First-principles data

We ran GGA-PBE on Cu3Au-type MnPt3 (remark: doubtful) and found that its shear modulus (VRH average) is 89.86 GPa, its Hill-averaged Young's modulus is 237.0 GPa, its elastic constant C11 is 304.9 GPa, its Hill-averaged Poisson ratio is 0.319, its longitudinal acoustic velocity (polycrystalline average) is 4.381 km s⁻¹ and its transverse elastic wave velocity in the polycrystal is 2.261 km s⁻¹.
We ran r²SCANh on Pb2HfTiO6 in P4mm (+0.75% biaxial strain in the (100) plane) and found that its calculated bandgap is 3.52 eV.
When SrMgGe in F-43m, No. 216 is calculated with GGA-PBEsol, the elastic constant C44 is 13.16 GPa, the Hill-averaged Poisson ratio is 0.281, the longitudinal acoustic velocity (polycrystalline average) is 4.248 km s⁻¹, the transverse elastic wave velocity in the polycrystal is 2.346 km s⁻¹ and the elastic Debye temperature θD is 255.3 K.
We ran GGA-PBEsol on TiSiO4 in F-43m, No. 216 (at the lattice parameters of ZrSiO4) and found that its minimum optical phonon frequency ω_min at the Γ point (imaginary modes negative) is 191.5 1/cm and its ⟨ε∞⟩ is 2.711.
We ran PET-OMAD-S (machine-learned potential) on HgZn2SeTe2 in P3m1, No. 156 and found that its shear modulus (VRH average) is 19.25 GPa, its Hill-averaged Young's modulus is 51.04 GPa, its elastic constant C11 is 79.28 GPa, its elastic constant C12 is 35.16 GPa, its elastic constant C13 is 30.66 GPa and its elastic constant C33 is 87.83 GPa.
When orthorhombic NdFeO3 is calculated with PBE+U, the formation energy from the elements is -2.82 eV atom⁻¹. As measured, it has a formation enthalpy of -1362 kJ/mol (298.15 K).
We ran LDA on CsPbIBr2 in P4/mmm and found that its formation energy from the elements is -1.43 eV atom⁻¹.
We ran PBE+D3(BJ) on AuBr in P42/ncm, No. 138 (-0.75% strain applied along the [100] axis) and found that its lattice constant c is 12.45 Å, its volumetric mass density is 8.457 g cm⁻³, its average nearest-neighbor distance is 2.493 Å, its shortest Br–X distance (X in the first shell) is 2.493 Å, its distance from bromine to the furthest atom in its first coordination sphere is 2.493 Å and its average lateral strain is 0.301 %. Measurements on unstrained AuBr (P42/ncm) find a = 4.296, c = 12.146 Å (diffraction). Measurements on unstrained AuBr (tetragonal) find a density of 8.2 g/cm³ (298 K).
We ran r²SCAN on rock-salt HgTe and found that its density of states N(E) averaged over approximately EF ± 0.2 eV is 0.536 states/eV per atom and its mean magnitude of the group velocity on the Fermi surface is 8.396 10⁵ m/s.
When corundum (Al2O3) is calculated with HSE06+D3(BJ), the calculated Eg (direct) is 7.994 eV. In the lab, it shows a band gap of 9.0 eV.
When L12 Pd3Fe is calculated with WC, the net magnetization is 1.07 Bohr magnetons per atom. In experiments on it, the saturation moment per atom is 1.09 μB (experimental moment per formula unit).
When zinc-blende TaC is calculated with r²SCAN, the bulk modulus B0 is 237 GPa. When TaC (rock salt, Fm-3m) is measured, the bulk modulus is 283 GPa (single crystal, from measured single-crystal elastic constants).
When Cr2O3 in R-3c, No. 167 (-0.75% strain applied along the [0001] axis) is calculated with LDA, the max. atomic spin moment ms is 2.694 μB. In the lab, unstrained Cr2O3 (R-3c) shows an ordered moment of 2.48 μB (for Cr, by spherical neutron polarimetry).
When SrPbTi2O6 in I4mm, No. 107 (at the lattice parameters of BaSrTi2O6) is calculated with rev-vdW-DF2 (remark: doubtful), the hole effective mass (harmonic mean over directions) is 1.435 m0.
We ran PET-OMAD-S (machine-learned potential) on ReWTe4 in P-6m2, No. 187 (remark: doubtful: it includes the strain energy of another functional's geometry) and found that its formation energy from the elements is 0.13 eV atom⁻¹.
When Hf2Zr3O10 in R-3m, No. 166 ((11-20) plane strained biaxially by +3%) is calculated with SevenNet-l3i5+D3(BJ) (machine-learned potential), the volume per atom is 11.4 Å^3/atom.
We ran r²SCAN on SiO2 in P6222, No. 180 (+2.4% biaxial strain in (0001), no Poisson relaxation) (remark: doubtful) and found that its hole effective mass (harmonic mean over directions) is 2.559 m0.
We ran vdW-DF on Sc3YIn2Ga3Sb9 in P31m, No. 157 (remark: doubtful: it includes the strain energy of another functional's geometry) and found that its formation energy from the elements is -0.23 eV atom⁻¹.
When AgIn in P-6m2, No. 187 is calculated with PBE+D3(BJ), the density of states N(E) averaged over approximately EF ± 0.2 eV is 0.284 states/eV per atom.
We ran GGA-PBE on t-HfO2 ((001) plane strained biaxially by +3%) and found that its volume per atom is 11.9 Å^3/atom. Experimentally, unstrained HfO2 (P21/c) has a volume of 11.53 Å³/atom (diffraction).
We ran GGA-PBEsol on Ba2BiNbO6 in P4/mmm, No. 123 (at p = 5 GPa) and found that its volume per atom is 15.0 Å^3/atom.
When RbMgHBr2 in Pmmm, No. 47 is calculated with r²SCAN, the calculated Eg (direct) is 4.881 eV.
When FeZnTe2 in P-4m2, No. 115 is calculated with rev-vdW-DF2, the formation energy from the elements is -0.02 eV atom⁻¹.
We ran GFN1-xTB (tight binding) on Si3Ge2Sn in Imm2, No. 44 and found that its elastic Debye temperature θD is 324.9 K.